DFT results

We ran PBEsol on Sc4PdCu2Ga intermetallic in R-3m and found that its cell volume per atom is 17.2 Å³ per atom.
When a neutral Ti-on-Zr antisite (site 1 of 2) in Zr4Ti3N7 in P-1 (28-atom cell, from the pure elements) is calculated with PBEsol, the E_form is 0.18 eV.
When a neutral O vacancy in LaCu2BiO2Te2 in P4mm (32-site supercell, all Δμ = 0 relative to the elemental phases) is calculated with r²SCAN+rVV10 (remark: doubtful: it includes the strain energy of another functional's geometry), the E_form is 4.32 eV.
When the (110) surface of ZrO2 in C2/m (9.0 Å film) is calculated with LDA (remark: doubtful: it includes the strain energy of another functional's geometry), the E_surf is 0.90 J m-2. In the lab, ZrO2 (amorphous) shows a mean surface energy of 0.7 J/m² (surface enthalpy, derived from calorimetric data).
We ran PET-MAD-S 1.6 (machine-learned potential) on Na2ZnSiSe4 in I-4 (remark: without LO-TO splitting) and found that its top zone-centre optical mode is 414 cm⁻¹.
When 1T-PtSe2 in P-3m1 is calculated with r²SCAN+D3(BJ), the lattice parameter along the a axis is 3.731 angstrom and the c lattice constant is 5.213 angstrom. As measured, it has a = 3.728, c = 5.081 Å (1T).
We ran r²SCAN+rVV10 on Sr2Ni2Sn2N (strontium nickel tin nitride) in C2/m and found that its DOS within ~0.2 eV of EF is 0.484 states/eV per atom.
We ran HSE06 on the (100) facet of MgHg2Se3 (magnesium mercury selenide) in Imm2 (4.3 Å thick film) and found that its calculated VBM–CBM gap is 2.46 eV.